First-principles data

According to DFT (r2SCAN), a neutral N interstitial defect in cubic Ni7Sn (Fm-3m, no. 225) (32-atom cell) has a largest shift of a host atom of 0.081 Å.
According to WC, a tetragonal Ti2WRu(110) slab (P4/mmm, no. 123) (10.9 Å film) (remark: doubtful: it includes the strain energy of another functional's geometry) has a surface energy of 2.82 J/m².
According to revM11, chalcopyrite CuBS2 has a computed widest gap near the Fermi level of 7.633 eV and a computed gap between filled and empty levels of 7.633 eV. In experiments on CuBS2 (I-42d), the optical gap is 3.61 eV (at an unstated temperature, by diffuse reflectance, on a powder).
According to PET-OMat-S (machine-learned potential), orthorhombic Zr6AlCrO2 (Amm2, no. 38) has a volume of 17.6 Å³ per atom.
At the hybrid DFT (HSE06) level, the (111) surface of K2IrBr6 (Fm-3m) (17.6 Å film) (remark: doubtful: the cells may be in different spin or electronic states, so their differences needn't come from the stated change) shows a work function of 6.56 eV.
At the DFT (r2SCAN) level, an orthorhombic HfZr5In6(001) slab (Immm, no. 71) (19.8 Å film) shows a surface energy of 1.30 J/m².
According to DFT (r2SCAN), Gd incorporated on the Ag sublattice in chalcopyrite silver aluminum telluride (1 in 10) (remark: doubtful) has a net spin moment of the cell of 8.75 μB and a largest spin moment on one atom of 7.216 μB.
According to DFT (r2SCAN), a L10 VRh(110) slab (15.3 Å film) has a work function of 4.60 eV.
At the hybrid DFT (HSE06) level, a rhombohedral MgAg4Al2(0001) slab (R-3m, no. 166) (6.9 Å film) shows a density of states within about 0.2 eV of the Fermi level of 0.230 states/eV per atom.
At the DFT-PBEsol level, MgYPt2 (Fm-3m) shows an energy of formation of -0.96 eV per atom.
According to DFT-PBEsol, Hf6ZrN7 (C2/m) (remark: doubtful: it relaxed to a cell whose proportions differ from the given one's by over 8%) has a density of states within about 0.4 eV of the Fermi level of 0.307 states/eV per atom.
At the MACE-MPA-0 (machine-learned potential) level, tetragonal SrScHfPt2 (I-4m2, no. 119) shows a bulk modulus of 80 GPa.
According to hybrid DFT (HSE06), Co3PdNi (R3m) (remark: doubtful: the run may have ended in a false, metastable or unconverged electronic or spin state) has a density of states within about 0.2 eV of the Fermi level of 0.499 states/eV per atom, a spin polarisation near the Fermi level of -55.87 % and a largest spin moment on one atom of 2.110 μB.
According to MS-PBEl, Zn incorporated on the Cu sublattice in orthorhombic Hf4PdCu (Cmmm, no. 65) (1 in 6) (remark: doubtful: it includes the strain energy of another functional's geometry) has a substitution energy of -0.15 eV.
According to MGGAC, a hexagonal SrPtGa(11-20) slab (P-6m2, no. 187) (8.6 Å film) (remark: doubtful) has a work function of 3.36 eV.
At the optB88-vdW level, triclinic Sr4Ta2PN5 (P1, no. 1) (middle pair) shows a computed widest gap near the Fermi level of 1.643 eV and a computed gap between filled and empty levels of 1.643 eV.
At the DFT (LDA) level, monoclinic AgPdAu2Sn16 (P2, no. 3) shows a density of states within about 0.4 eV of the Fermi level of 0.419 states/eV per atom.
At the BEEF-vdW level, orthorhombic Pd3Cu3Sn2 (Pmmm, no. 47) shows a density of states within about 0.4 eV of the Fermi level of 0.400 states/eV per atom.
At the DFT-PBEsol level, a monoclinic Cs2BaCd2O4(010) slab (C2/m, no. 12) (4.0 Å film) shows an ionization potential of 3.21 eV.
According to DFT-PBEsol, Zn substituting for Ga (site 1 of 3) in Ca3Ga5 (P21/m) (1 in 20) has a density of states within about 0.4 eV of the Fermi level of 0.342 states/eV per atom.
According to SOGGA, a neutral B-on-Al antisite defect in hexagonal Mg3AlB8 (P6/mmm, no. 191) (48-atom cell, from the pure elements) has a defect formation energy of 3.16 eV.
According to HISS, Cd2SSe (I41/amd) has a computed band gap of 1.04 eV.
At the DFT (LDA) level, tetragonal Sc4Zr5 (I4/mmm, no. 139) shows a density of states within about 0.2 eV of the Fermi level of 1.424 states/eV per atom.
At the optPBE-vdW level, a monoclinic Cd2Hg3STe4(010) slab (Cm, no. 8) (9.0 Å film) shows an ionization potential of 5.36 eV.
According to r2SCAN+rVV10+SOC, rhombohedral Zr2TaSe6 (R-3, no. 148) (remark: doubtful: the average over energy may be far from the value at the Fermi level itself, and can even change the other way) has a density of states within about 0.2 eV of the Fermi level of 0.400 states/eV per atom.
At the PBEsol+D3(BJ) level, monoclinic La2Bi2O4TeSe (Pm, no. 6) (remark: doubtful: it includes the strain energy of another functional's geometry) shows an energy of mixing from LaBiO2Se and LaBiO2Te in the P21/m structure of 9.186 meV/atom.
At the HISS level, a tetragonal Pb4SnSeTe4(110) slab (I4mm, no. 107) (12.7 Å film) shows a computed smallest direct gap of 1.282 eV.
At the HISS level, a tetragonal BeZnGe2As4(100) slab (I-4, no. 82) (13.8 Å film) shows an ionization potential of 5.67 eV.
At the DFT (r2SCAN) level, a rhombohedral Ca4Ga2Al(10-11) slab (R-3m, no. 166) (13.1 Å film) shows a surface energy of 0.87 J/m².
According to hybrid DFT (HSE06), O substituting for C in Y3SnC (R-3m) (1 in 7) has a density of states within about 0.4 eV of the Fermi level of 0.430 states/eV per atom.
At the optB88-vdW level, an isolated sheet of rhombohedral hafnium disulfide (R-3m, no. 166) (2 layers) shows an ionization potential of 6.71 eV.
According to DFT (r2SCAN), a (001) film of Pt2NiCu3 (about 11 Å thick (on the ordered crystal's own axes), with Ru for the outermost Cu) has a net moment of 0.59 μB per atom.